{"formula": "cubic TiOsAl2 intermetallic", "sg": "No. 216", "xc": "HSE06", "computed E_g (direct) [eV]": 0.768}
{"formula": "rhombohedral HgSe3Te4Zn6", "sg": "No. 160", "xc": "HISS", "computed E_g (direct) [eV]": 0.944, "orientationally averaged effective hole mass (harmonic average) [m0]": 0.306}
{"formula": "orthorhombic hafnium tin oxide HfSnO4", "sg": "No. 65", "case": "-1.5% biaxial strain in the (001) plane", "xc": "GLLB-SC", "computed E_g (direct) [eV]": 5.086}
{"formula": "trigonal magnesium mercury zinc sulfide Mg2HgZnS4", "sg": "No. 156", "case": "at 4 GPa", "xc": "r²SCAN+D3(BJ)", "computed E_g (direct) [eV]": 1.743}
{"formula": "tetragonal copper mercury gallium selenide CuHg2GaSe4", "sg": "No. 82", "case": "+2.25% shear strain between [110] and [001]", "xc": "HSE06", "computed E_g (direct) [eV]": 0.431}
{"formula": "rhombohedral ordered Mg0.4Cd0.6S", "sg": "No. 166", "case": "+2% biaxial strain in the (10-10) plane, other dimensions held", "xc": "LDA", "computed E_g (direct) [eV]": 1.068}
{"formula": "triclinic Ga2MgS3Se", "sg": "No. 1", "xc": "r2SCAN", "computed E_g (direct) [eV]": 3.066}
{"formula": "rhombohedral AuBrCa2O2", "sg": "No. 166", "xc": "revTPSS", "computed E_g (direct) [eV]": 2.921}
{"formula": "trigonal cesium lead fluoride Cs2PbF6", "sg": "No. 164", "xc": "AM05", "computed E_g (direct) [eV]": 3.931}
{"formula": "tetragonal silver zinc gallium selenide AgZn2GaSe4", "sg": "No. 121", "case": "-1.2% uniaxial strain along [110]", "xc": "optB86b-vdW+U", "computed E_g (direct) [eV]": 0.839}
{"formula": "Ga4AlSb5", "sg": "I-4m2", "xc": "TASK", "computed E_g (direct) [eV]": 1.003, "experiment": "Al0.2Ga0.8Sb (alloy, F-43m): band gap 0.94 eV (300 K, cast ingot, p-type 8.6e17 to 2.8e18 cm-3, optical)"}
{"formula": "LiO", "sg": "C2/m", "case": "-1.2% uniaxial strain along [010]", "xc": "LDA", "computed E_g (direct) [eV]": 2.963, "experiment": "unstrained LiO (P63/mmc): optical gap 3.0 eV (powder, 295 K, UV/Vis diffuse reflectance)"}
{"formula": "trigonal silicon phosphide", "sg": "No. 164", "case": "+0.5% biaxial strain in the (0001) plane", "xc": "r²SCAN+D3(BJ)", "computed E_g (direct) [eV]": 2.083, "experiment": "unstrained SiP (Cmc21): band gap 1.71 eV"}
{"formula": "rhombohedral sodium lithium calcium phosphide Na2Li2CaP2", "sg": "No. 166", "case": "-2.4% uniaxial strain along [1-100]", "xc": "HSE06", "computed E_g (direct) [eV]": 1.956}
{"formula": "monoclinic BaO8P2Si", "sg": "No. 12", "case": "at 1.5 GPa", "xc": "BEEF-vdW", "computed E_g (direct) [eV]": 5.652}
{"formula": "rhombohedral AsCaClMg", "sg": "No. 166", "case": "at 3 GPa", "xc": "r²SCAN+D3(BJ)", "computed E_g (direct) [eV]": 3.012}
{"formula": "rhombohedral strontium nitride", "sg": "No. 167", "xc": "HSE06", "computed E_g (direct) [eV]": 1.099}
{"formula": "monoclinic sodium tin zirconium telluride Na2SnZrTe4", "sg": "No. 10", "xc": "r²SCAN0", "computed E_g (direct) [eV]": 1.081}
{"formula": "tetragonal calcium selenate", "sg": "No. 82", "xc": "DD-PBE0", "computed E_g (direct) [eV]": 9.707}
{"formula": "HfSi2GeO8", "sg": "Immm", "xc": "DSH", "computed E_g (direct) [eV]": 5.889}
{"formula": "tetragonal Cu2MgSiTe4", "sg": "No. 121", "xc": "PBE0", "computed E_g (direct) [eV]": 2.292}
{"formula": "orthorhombic BrCsF2", "sg": "No. 58", "xc": "r²SCAN+SOC", "computed E_g (direct) [eV]": 3.932}
{"formula": "PbCdSe2", "sg": "P-4m2", "xc": "WC", "computed E_g (direct) [eV]": 0.936}
{"formula": "monoclinic AlIn3N3Sb", "sg": "No. 8", "xc": "HSE06", "remark": "doubtful", "computed E_g (direct) [eV]": 0.433}
{"formula": "Sr2Ca2Sb2S", "sg": "I4/mmm", "xc": "HSE06", "computed E_g (direct) [eV]": 1.694}
{"formula": "tetragonal LiNaO4Te", "sg": "No. 82", "xc": "evGW0@r²SCAN", "computed E_g (direct) [eV]": 7.073}
{"formula": "trigonal lithium hexafluorogermanate", "sg": "No. 162", "case": "on the lattice of Li2PbF6", "xc": "LDA", "computed E_g (direct) [eV]": 5.486}
{"formula": "Cs2KInBr4", "sg": "P2/m", "xc": "rSCAN", "computed E_g (direct) [eV]": 3.451}
{"formula": "trigonal C3Si2Ti", "sg": "No. 156", "case": "at 10 GPa", "xc": "M06-2X", "computed E_g (direct) [eV]": 4.135}
{"formula": "trigonal calcium zinc phosphide CaZn2P2", "sg": "No. 164", "xc": "HSE06", "computed E_g (direct) [eV]": 1.945}
{"formula": "CaBiO3", "sg": "R3", "case": "at 15 GPa", "xc": "MGGAC", "computed E_g (direct) [eV]": 3.193}
{"formula": "monoclinic HgSe2TeZn2", "sg": "No. 8", "case": "+1.5% shear strain between [100] and [010]", "xc": "HSE06", "computed E_g (direct) [eV]": 0.289, "strain energy E_s [meV/atom]": 0.702, "tangential stress [GPa]": 0.492}